CsCu3TiS4 [C222, No. 21]
functional: r2SCAN+rVV10
calculated energy gap: 1.56 eV

CsTcH8 [P2/m]
functional: DFT (r2SCAN)
calculated energy gap: 2.08 eV

LiInS2 [Pna21]
functional: hybrid DFT (HSE06)
calculated energy gap: 3.32 eV
lab value: band gap 3.57 eV (orthorhombic, direct)

Ba2EuWO6 [Fm-3m]
functional: hybrid DFT (HSE06)
calculated energy gap: 0.46 eV

Na2CaBe2F8 [C2/c]
functional: r2SCAN0
calculated energy gap: 11.02 eV

ordered Na0.8Li0.2F [Imm2, No. 44]
functional: hybrid DFT (HSE06)
calculated energy gap: 8.88 eV

Tl2BiF5 [Cmcm]
functional: hybrid DFT (HSE06)
calculated energy gap: 4.53 eV

BeAl2O4 [P63mc]
functional: PBE0
calculated energy gap: 9.37 eV
lab value: BeAl2O4 (Pnma): band gap 9.0 eV (single crystal, 300 K, estimate from VUV reflection and luminescence excitation spectra)

YNi2Sn [P63/mmc]
functional: DFT (r2SCAN)
calculated energy gap: 0.00 eV

NiRhO4 [P2/m]
functional: DFT (r2SCAN)
calculated energy gap: 0.00 eV

ordered Ba0.2Ca0.8S [C2/m, No. 12]
functional: r2SCANh
calculated energy gap: 3.28 eV

KIF4 [C2/m, No. 12]
functional: PBE0
calculated energy gap: 4.91 eV

NdSmO3 [Ibca]
functional: hybrid DFT (HSE06)
remark: 4f levels left out
calculated energy gap: 5.13 eV

K2TcBr6 [Fm-3m, No. 225]
functional: r2SCAN+rVV10
calculated energy gap: 1.71 eV

Cs2MgBrCl3 [Pnma, No. 62]
functional: an optimally tuned hybrid with spin-orbit coupling
calculated energy gap: 8.37 eV

Ca2CrNbO6 [P21/c]
functional: DFT (r2SCAN)
calculated energy gap: 1.98 eV

CsCl-type RuSi [Pm-3m, No. 221]
functional: HSEsol
calculated energy gap: 0.00 eV
lab value: RuSi (P213): band gap 0.31 eV (activated resistivity)

BaAl2S4 [Fdd2], start: HSE06
functional: GW (G0W0 from HSE06)
calculated energy gap: 5.25 eV
lab value: BaAl2S4 (cubic, Pa-3): band gap 4.1 eV

CaSbS2Br [C2/m, No. 12]
functional: hybrid DFT (HSE06)
calculated energy gap: 2.34 eV

Mg2ZnN2 [C2/c]
functional: DFT (r2SCAN)
calculated energy gap: 1.49 eV

VO [R-3m]
functional: r2SCAN+U
calculated energy gap: 2.05 eV

Li2EuSiO4 [P3121, No. 152]
functional: DFT (r2SCAN)
calculated energy gap: 0.28 eV

Dy5Tl4 [Cmce, No. 64]
functional: DFT (PBE)
remark: 4f levels left out
calculated energy gap: 0.00 eV

BaCd(SO4)2 [P321]
functional: DFT (r2SCAN)
calculated energy gap: 5.10 eV